According to MACE-MPA-0 (machine-learned potential), Cr2FeIr9 (P-3m1) has a volume of 14.0 Å³ per atom.

According to DFT (r2SCAN), ScYGe2O7 (C2) (ε_biax = -0.8% in the (001) plane) has a volume of 13.0 Å³ per atom.

According to DFT (PBEsol), ZrCaP2O8 (C2/m) has a volume of 13.2 Å³ per atom.

According to DFT (PBEsol), Al5Ga3As4P4 (R3m) has a volume of 21.5 Å³ per atom.

According to DFT (r2SCAN), CaPdIn5 (P4/mmm) has a volume of 23.8 Å³ per atom.

According to LC-ωPBE+SOC, PbCaNa2Br6 (R3) has a volume of 32.2 Å³ per atom.

At the DFT (PBEsol) level, Al3Ni2Co (P4/mmm) shows a volume of 11.6 Å³ per atom.

At the revTPSS level, CaScB4 (P6/mmm) shows a volume of 11.0 Å³ per atom.

According to SevenNet-l3i5+D3(BJ) (machine-learned potential), TiAs2O6Cl2 (P-3) has a volume of 19.7 Å³ per atom.

According to DFT (PBEsol), Mo3TiCN3 (Pm-3m) has a volume of 9.8 Å³ per atom.

At the DFT (PBEsol) level, Pd4VTa3 (I4mm) shows a volume of 15.6 Å³ per atom.

At the DFT (r2SCAN) level, wurtzite InAs (ε_biax = -4.5% in the (0001) plane) shows a volume of 26.7 Å³ per atom. Experimentally, unstrained InAs (F-43m) has a volume of 27.79 Å³/atom (diffraction).

According to DFT (r2SCAN), HfSi2GeO8 (Immm) has a volume of 9.4 Å³ per atom.

At the SevenNet-0+D3(BJ) (machine-learned potential) level, 3R-MoS2 (R3m) (-1.5% [11-20] uniaxial strain) shows a volume of 17.0 Å³ per atom. Measurements on unstrained MoS2 (R3m) find a volume of 17.68 Å³/atom (diffraction).

According to PBEsol+D3(BJ), Ca6Si2SO (C2/m) has a volume of 22.6 Å³ per atom.

At the GFN1-xTB (tight binding) level, SiGe (Imm2) (ε_biax = -2.4% in the (001) plane) shows a volume of 23.7 Å³ per atom.

According to OFR2, alpha-B (R-3m) (ε_biax = -1.2% in the (0001) plane) has a volume of 7.1 Å³ per atom. Measurements on unstrained B (R-3m) find a volume of 7.32 Å³/atom (diffraction).

At the DFT (r2SCAN) level, Mo2Ti3Nb4 (P-3m1) shows a volume of 17.0 Å³ per atom.

At the DFT (PBEsol) level, TiInAlZnO6 (R3) shows a volume of 10.5 Å³ per atom.

At the MACE-MPA-0 (machine-learned potential) level, AlHf4TiC2 (P-6m2) shows a volume of 16.7 Å³ per atom.

At the HSE12 level, HfPd3Au2 (Cmmm) shows a volume of 16.4 Å³ per atom.

At the DFT (PBEsol) level, Ga2AsSb (P3m1) (at 8 GPa) shows a volume of 23.0 Å³ per atom.

At the DFT (r2SCAN) level, Ni4PdLa (Cmmm) shows a volume of 14.9 Å³ per atom.

At the DFT (r2SCAN) level, LuCuO2 (R-3m) (+1% biaxial strain in the (10-10) plane) shows a volume of 14.6 Å³ per atom.